Compound  Space group  System  expt.  Theory  Remark  Result
alpha-WO3  No. 130  -  WO3 (P21/c): smallest direct gap = 3.5 eV (direct optical gap, photoelectrochemical)  DSH  -  calculated direct band gap 3.013 eV
KNbO3  No. 148  -  KNbO3 (P4mm): volume = 12.98 Å³/atom (diffraction)  MACE-MPA-0 (machine-learned potential)  -  volume 15.9 Å³/atom
ordered AgBSe0.5S1.5  No. 1  -  -  GGA-PBEsol  -  K_0 30 GPa
Ti6IrSb  No. 200  -  -  HISS  -  isotropic aggregate V_S 2.795 km s⁻¹; Debye temperature derived from elastic moduli 368.1 K
MgMnNi4Au2N2  No. 139  biaxial ε_∥ = -2%, (100) plane  -  r2SCAN+rVV10  not the ground state  average DOS within approximately ±0.2 eV of the Fermi level 0.419 states/eV per atom; electron spin polarization in an energy window around E_F -2.16 %; largest on-site spin moment 3.132 Bohr magnetons; elastic strain energy 8.767 meV/atom; average in-plane stress (σ_xx + σ_yy)/2 (tensile > 0) -6.334 GPa
Hf2SiO  No. 194  -  -  GGA-PBEsol  -  E_f -1.43 eV atom⁻¹
Ta3Ru4Cu  No. 47  uniaxial [001] strain of +4.5%, laterally clamped  -  HSE  without LO-TO splitting  top zone-centre optical mode 221 cm-1
YZrSnC  P-6m2  -  -  PET-OMAD-S (machine-learned potential)  -  lowest zone-center optical phonon frequency (negative if imaginary) 55.91 cm-1